Simulation summary

DFT-LDA run on AlBN2 [P3m1], (11-20) surface, 8.6 Å film finished: electron affinity = 2.72 eV
optB88-vdW run on merenskyite (palladium ditelluride), (10-10) face, 14.0-Å-thick slab finished: theoretical band gap = 0.00 eV; vs experiment: bulk PdTe2 (P-3m1): band gap 0 eV (a metal, no gap)
r2SCAN meta-GGA run on TiMo7 [Cmmm], substitutional niobium impurity at the molybdenum site (site 1 of 4), with 3.57% niobium finished: lattice constant a = 6.318 Å, lattice constant b = 8.898 Å, lattice constant c = 4.472 Å, mean distance from the doped site to its 8 nearest neighbours = 2.754 Å, change in volume per atom = 0.453 %
DFT (PBEsol) run on RhCuAl4 [I422], substitutional nickel impurity at the rhodium site, substituted fraction x = 1/4 finished: lattice constant a = 5.970 Å, lattice constant c = 4.923 Å, mean distance from the doped site to its 10 nearest neighbours = 2.495 Å, change in volume per atom = -1.711 %
RPBE run on InGa2As3 [I-4m2], (100) face, 4.2-Å-thick slab finished: electron affinity = 3.53 eV
DFT (PBEsol) run on CdZnSSe [R3m], (11-20) face, 6.0-Å-thick slab finished: mean distance to the nearest neighbour = 2.372 Å, distance between the film's outermost nuclei = 4.647 Å, shortest distance between two atoms = 2.273 Å
SCAN run on Si4H, sheet, with Br for the outermost H finished: ionization energy = 5.66 eV
DFT (PBEsol) run on zinc(II) iodide (ZnI2), substitutional sulfur impurity at the iodine site in a sheet, substituted fraction x = 1/24 finished: ionization energy = 5.92 eV
r²SCAN+D3(BJ) run on NbWSe4 [Cm], 2D sheet, 1L finished: formation energy = -0.69 eV per atom
DFT-LDA run on ordered ZnS0.75Se0.25 [Cm], (010) face, 9.8-Å-thick slab finished: ionization energy = 6.21 eV
DFT-LDA run on lead(II) metasilicate (PbSiO3) [Cm] finished: volume = 13.8 Å³ per atom; vs experiment: PbSiO3 (P2/c): volume 14.79 Å³/atom (diffraction)
HSE06@PBE run on GaAlSe3 [Cm], (010) surface, 3.8 Å film finished: theoretical band gap = 1.81 eV